According to PBEsol, a (100) film of W3Al8 (about 13 Å thick ({320} on the underlying tetragonal axes), with Co for the outermost Al) has a magnetic moment of 0.08 Bohr magnetons per atom.
According to r2SCAN, a (101̄0) surface slab of YBa₂S₃ (about 14 Å thick (on the ordered crystal's own axes), with Ca for the outermost Ba) has an electron work function of 3.37 eV.
According to PBEsol, a (100) film of Sr2ZnPAs (about 14 Å thick (on the ordered crystal's own axes)) has a conduction band minimum below the vacuum level of 2.64 eV.
At the SevenNet-l3i5 (machine-learned potential) level, P substituting for O (next to 1 Al) in Ca3Al2O6 in I4/mmm (1 in 30) shows a substitutional energy of 6.23 eV.
According to PBEsol, Mo(Fe) in Ni₂PtFe in I4̄m2, No. 119 (20% Mo) has a density of states within about 0.4 eV of the Fermi energy of 1.073 states/eV per atom, a spin polarization ratio near the Fermi energy of -24.26 %, a net spin magnetic moment per cell of 16.58 μ_B and a largest single-site spin moment (m_max) of 2.924 μ_B.
At the LDA level, FeMn₂GeN in I4/mcm, No. 140 (remark: doubtful: it includes the strain energy of another functional's geometry) shows a formation energy of -0.45 eV atom⁻¹.
At the r2SCAN level, Au₃SnNb₈C₄ in Imm2, No. 44 shows a density of 10.25 g/cm³, an average nearest-neighbour interatomic distance of 2.365 Å, an a-axis lattice constant of 3.172 Å, a cell parameter along the b axis of 27.96 Å, a c-axis lattice parameter of 5.482 Å and an Au–neighbour distance averaged over the 12 closest atoms of 3.049 Å.
At the r2SCAN level, the BiGaO₄(0 1 0) surface in Cmmm, No. 65 (10.1 Å film) shows an average nearest-neighbour interatomic distance of 1.999 Å, an extent of the slab's atomic coordinates along the surface normal of 9.501 Å and a shortest interatomic distance of 1.902 Å.
According to HSE06, the ordered In₀.₂₅Al₀.₇₅Sb(0 1 0) surface in Cm, No. 8 (6.6 Å film) has a computed bandgap energy of 0.60 eV.
According to r2SCAN+SOC, Zn₂IrCa in Cmcm, No. 63 has a computed bandgap energy of 0.00 eV.
At the r2SCAN+SOC level, As(Sb) (4-fold site) in Cu₄PdSr₂Sb₃ in C222, No. 21 (1 in 9) (remark: doubtful: it includes the strain energy of another functional's geometry) shows a substitutional energy of -0.04 eV.
According to r2SCAN, neutral v(Sc) (site 2 of 3) in Cu₄Sc₃Y in P4/mmm, No. 123 (32-atom cell) has a density of states within about 0.4 eV of the Fermi energy of 0.698 states/eV per atom.
At the LDA level, ZrCa₂O₄ in Pbam, No. 55 shows a hole effective mass (harmonic mean over directions) of 1.628 m₀.
In the lab, Li2ZrO3 (C2/c) shows a smallest direct gap of 5.5 eV (powder, UV-vis diffuse reflectance). According to PBEsol, Li2ZrO3 in Cmmm has a computed min. direct gap of 4.107 eV.
At the MACE-MPA-0 (machine-learned potential) level, neutral v(S) (next to 4 Ni) in AgNi₆S₈ in R3̄, No. 148 (30-atom cell, from the pure elements) shows a defect formation enthalpy ΔH_f of 0.64 eV.
According to TM, S(P) in AuKRbP in Ama2, No. 40 (1 in 8) has a computed width of the largest electronic gap close to E_F of 0.882 eV and a computed energy of the lowest unoccupied state relative to the highest occupied state of 0.000 eV.